| formula | space group | system | theory | result | experiment |
|---|---|---|---|---|---|
| GaBNSb | No. 156 | - | PBE+D4 | density of electronic states g(E) within roughly 0.2 eV on either side of the Fermi level 0.134 states/eV per atom | - |
| MgZn2O3 (magnesium zinc oxide) | No. 146 | at 10 gigapascals | HSE06@PBE | calculated direct gap Eg,dir 3.535 eV | MgZn2O3 (alloy, P63mc): band gap 3.99 eV (film, optical transmission) |